Compound; Symmetry; System; Method; Remark; Result; observed
rhombohedral bismuth iron oxide; -; -; DFT (PBEsol); -; calculated min. direct gap 0.836 eV; -
ilmenite-type potassium metaantimonate; -; -; WC; -; calculated band gap 2.87 eV; -
Nb2CAs MAX phase; -; -; DFT (PBEsol); without LO-TO splitting; highest Γ-point phonon frequency 627 1/cm; -
HgSO4; F-43m; at 8 GPa; TPSS; -; directional harmonic mean hole mass ⟨1/m_h*⟩⁻¹ 4.445 m0; -
VCuCl2F; C2/m; -; DFT (PBEsol); doubtful: it relaxed to a cell whose proportions differ from the given one's by over 8%; total magnetic moment per atom 0.00 μB/atom; -
Na6SbBi; P-6m2; -0.5% [1-100] uniaxial strain; DFT (r2SCAN); -; volume per atom 29.8 Å³/atom; -
AuCu3; R-3m; -; DFT (r2SCAN); -; "DOS near E_F (about ±0.2 eV) 0.285 states/eV per atom; average v_F 11.22 10⁵ m/s"; -
ilmenite-type lithium metaarsenate; R-3; under biaxial strain of +1.6% in the (0001) plane, other dimensions fixed; DFT (PBEsol); -; static relative permittivity 11.3; -
LiBS2 (lithium metathioborate); P3m1; -2% [0001] uniaxial strain; HSE06@PBE; doubtful: the k-points may have missed a band edge, or a crossing of bands; calculated band gap 1.75 eV; -
WC-type MoN; P-6m2; -; DFT (PBEsol); -; "DOS near E_F (about ±0.2 eV) 0.535 states/eV per atom; average v_F 6.340 10⁵ m/s; ΔE relative to the NiAs-type structure 91.41 meV atom⁻¹"; -
ZrN (zirconium(III) nitride); P63/mmc; -; DFT (PBEsol); -; volume per atom 12.3 Å³/atom; ZrN (Fm-3m): volume = 11.99 Å³/atom (diffraction)
Ni6CSi2; P-62m; -; DFT (PBEsol); -; volume per atom 9.9 Å³/atom; -
PtAu; P-6m2; -0.5% [0001] uniaxial strain; WC; -; "DOS near E_F (about ±0.2 eV) 0.526 states/eV per atom; average v_F 7.067 10⁵ m/s"; -
WMo2; Fmmm; -; DFT (LDA); -; volume per atom 15.2 Å³/atom; -
L12 Fe3Ni; Pm-3m; +1% uniaxial strain along [001]; DFT (PBEsol); -; volume per atom 10.6 Å³/atom; -
ZrPtS3Se; -; nanosheet; DFT (LDA); -; calculated band gap 0.83 eV; -